{"compound": "Hf₂ZrVO₈", "space_group": "Cmmm, #65", "system": "-1.2% biaxial strain in the (001) plane", "method": "PBEsol+U", "maximum local spin moment [μB]": 0.979}
{"compound": "silver chromium diselenide (AgCrSe₂)", "space_group": "R3m, #160", "system": "spins alternating (0001) planes", "method": "DFT (LDA)", "maximum local spin moment [μB]": 3.085, "measured": "AgCrSe2 (R3m): ordered moment = 2.55 μB (for Cr, powder neutron diffraction)"}
{"compound": "Li₂Mn₂Nb₂O₉", "space_group": "C2/c, #15", "method": "DFT (r2SCAN)", "maximum local spin moment [μB]": 3.730}
{"compound": "rhombohedral chromium tribromide", "system": "-1.5% biaxial strain in the (0001) plane", "method": "r2SCAN+rVV10", "maximum local spin moment [μB]": 3.032, "measured": "unstrained CrBr3 (rhombohedral BiI3 type, R-3): ordered moment = 2.83 μB (for Cr, polarized neutron diffraction)"}